Formula & Symmetry & Case & Theory & Result & measured \\
\hline
HgGaBr$_{4}$ & P-1 & +4.5% equibiaxial strain in (001) & evGW0@PBEsol & theoretical smallest direct gap 4.485 eV & - \\
Cs$_{2}$NaAsF$_{6}$ & Fm-3m & - & N12-SX & theoretical smallest direct gap 6.206 eV & - \\
IrN2 & P21/c & - & GLLB-SC & theoretical smallest direct gap 1.187 eV & - \\
Ba$_{2}$CdPBi & Cmc2$_{1}$ & - & AM05 & theoretical smallest direct gap 0.334 eV & - \\
GaB2As3 & P63mc & - & HSEsol & theoretical smallest direct gap 0.885 eV & - \\
MgC$_{2}$ & P4$_{2}$/mnm & - & r2SCAN50 & theoretical smallest direct gap 6.597 eV & - \\
ordered Mg$_{0.5}$Zn$_{0.5}$O & C2/m & at p = 8 GPa & PBEsol & theoretical smallest direct gap 2.392 eV & Mg0.5Zn0.5O (alloy, P63mc): band gap 4.5 eV (film) \\
PbTiGeO$_{5}$ & C2/c & at p = 16 GPa & r2SCAN0 & theoretical smallest direct gap 3.731 eV; median energy of optical transitions 9.238 eV & - \\